First-principles data

DFT-PBEsol predicts that Hf2Si2PI (P4mm) has a volume of 18.7 Å³/atom. DFT (r2SCAN) gives SnGe2SiO8 (Cmm2) a hole mass (harmonic mean over directions) of 1.381 m_e. MACE-MPA-0+D3(BJ) (machine-learned potential) gives In2GaScN4 (P3m1) an energy of formation of -0.57 eV/atom. As measured, WO3 (P21/c) has a volume of 13.22 Å³/atom (diffraction). DFT-PBEsol gives ReO3-type WO3 a volume of 13.8 Å³/atom.